formula; space group; method; result; measured
O3-NaCrO2; -; HSE; cell volume per atom 10.1 Å^3/atom; -
NaPtZn2; Fm-3m, #225; r²SCAN; "ρ 9.44 g/cm^3; energy of cohesion 2.74 eV atom⁻¹; total DOS at the Fermi energy 0.32 per eV per atom"; -
TlI; I41/a; GGA-PBE; cell volume per atom 44.0 Å^3/atom; TlI (Pm-3m): volume = 36.99 Å³/atom (diffraction)
Co5Al3O12; Pc, #7; r²SCAN; cell volume per atom 8.5 Å^3/atom; -
LaCeSb; I4/mmm; r²SCAN; formation energy from the elements -1.07 eV atom⁻¹; -
YbIn2Se4; Cccm, #66; r2SCAN+rVV10; bulk elastic modulus 40 GPa; -
Pd4HgZn2Sn; P4/mmm, #123; r²SCAN; magnetic moment 0.00 μB/atom; -
Li3TaS4; P-43m, #215; HSE; cell volume per atom 28.2 Å^3/atom; -
Pb2NiTeO6; R-3, #148; r2SCAN+U; magnetic moment 0.00 μB/atom; -
GdRhBi; Pnma; GGA-PBE; "max. atomic moment 6.93 Bohr magnetons; spontaneous magnetization 0.00 T; absolute spin polarisation at the Fermi level 0.0 %; energy change from FM to the most stable non-FM ordering -5 meV per magnetic atom"; -
B2 MnZn; Pm-3m; GGA-PBE; formation energy from the elements 0.08 eV atom⁻¹; -
Cs3CuBi2; C2/m, #12; r²SCAN; formation energy from the elements -0.28 eV atom⁻¹; -
WCoGe; Pnma, #62; r²SCAN; "max. atomic moment 0.52 Bohr magnetons; spontaneous magnetization 0.13 T; absolute spin polarisation at the Fermi level 2 %; energy change from FM to the most stable non-FM ordering 0.0 meV per magnetic atom"; -
MgF2; Fd-3m, #227; GGA-PBE; formation energy from the elements -3.38 eV atom⁻¹; MgF2 (sellaite, P42/mnm): formation enthalpy = -1124.2 kJ/mol, or -3.8839 eV/atom (298.15 K)
BeZrN2; I-42d, #122; r²SCAN; magnetic moment 0.00 μB/atom; -
CaLuCuTe3; R3m, #160; r²SCAN; formation energy from the elements -1.27 eV atom⁻¹; -